tetragonal Na3PS4: theory against experiment

Lattice constant a: calculated: rev-vdW-DF2 6.918 Å; vdW-DF2 7.064 Å; DFT-HSE06 6.974 Å; rVV10 6.936 Å; r2SCANh 6.921 Å; SCAN 6.884 Å; RPBE 7.174 Å; DFT-PBE 7.004 Å; DFT-PBEsol 6.887 Å; optB88-vdW 6.924 Å; OFR2 6.862 Å; PBE0 6.967 Å; revTPSS 6.954 Å; vdW-DF3-opt2 6.889 Å | lab: 6.959 Å (300 K, diffraction); 6.952 Å (tetragonal, diffraction); 6.956 Å (tetragonal, powder XRD)
Band gap: calculated: r2SCAN+D3(BJ) 2.65 eV; DFT-PBE 2.25 eV; DFT-r2SCAN 2.68 eV; r2SCAN+D4 2.65 eV; PBE+D3(BJ) 2.22 eV; DFT-HSE06 3.37 eV; r2SCANh 3.37 eV; DFT-PBEsol 2.11 eV; RPBE 2.44 eV; DFT (LDA) 1.96 eV; PBE0 4.17 eV; vdW-DF-cx 2.18 eV; rev-vdW-DF2 2.12 eV; r2SCAN-L 2.43 eV | lab: 4.05 eV (powder, UV-vis diffuse reflectance)
Volume: calculated: DFT-PBE 22.05 Å³/atom; optB86b-vdW 21 Å³/atom; DFT-HSE06 21.64 Å³/atom; HSEsol 20.83 Å³/atom; DFT-r2SCAN 21.32 Å³/atom; vdW-DF2 22.52 Å³/atom; revTPSS 21.49 Å³/atom; DFT-PBEsol 20.8 Å³/atom; MACE-MPA-0 (machine-learned potential) 22.06 Å³/atom; vdW-DF-cx 21.17 Å³/atom; B3LYP 22.64 Å³/atom; BLYP 23.4 Å³/atom; DFT (LDA) 19.69 Å³/atom; PBE0 21.58 Å³/atom | lab: 21.44 Å³/atom (300 K, diffraction)